Crystal & Symmetry & Functional & Result & experimental value \\
\hline
V$_{5}$WMn$_{4}$ & P4/mmm, no. 123 & r²SCAN & magnetic moment per atom 0.00 μB/atom & - \\
SrGaSbO & P6$_{3}$mc, no. 186 & GW (G0W0 from r²SCAN) & calculated min. direct gap 2.30 eV; quasiparticle weight at the valence band maximum 0.78; Z factor at the conduction band edge 0.79; calculated E$_{g}$^SOC 1.79 eV; calculated E$_{g}$^dir (with SOC) 2.09 eV & - \\
CoBPO$_{4}$(OH)$_{2}$ & P3$_{1}$21, no. 152 & r²SCAN+U & asymptotic Curie temperature 3.7 K & - \\
Cs2TlZrOF5 & I4mm & r²SCAN & minimum zirconium–oxygen bond distance d$_{min}$ 1.89 angstrom; minimum zirconium–fluorine bond distance d$_{min}$ 2.06 angstrom; minimum thallium–oxygen bond distance d$_{min}$ 2.51 angstrom; minimum cesium–fluorine bond distance d$_{min}$ 3.31 angstrom & - \\
demicheleite-(Cl) (BiSCl) & Pnma, no. 62 & HSE06 & calculated min. direct gap 2.65 eV; calculated E$_{g}$^SOC 1.89 eV; calculated E$_{g}$^dir (with SOC) 1.98 eV & band gap 1.89 eV (experimental value quoted from Springer Materials), band gap 1.89 eV (SbSI type) \\
Ti$_{3}$AsSe$_{3}$ & P6$_{3}$/m, no. 176 & r²SCAN & V/N 22.0 Å3/atom & - \\
CsO$_{3}$ & P2$_{1}$/c, no. 14 & r²SCAN & electron band mass 14.00 m0 & - \\
C16H15N3O & P21 & r²SCAN+rVV10 & ΔH$_{f}$ -0.05 eV per atom & - \\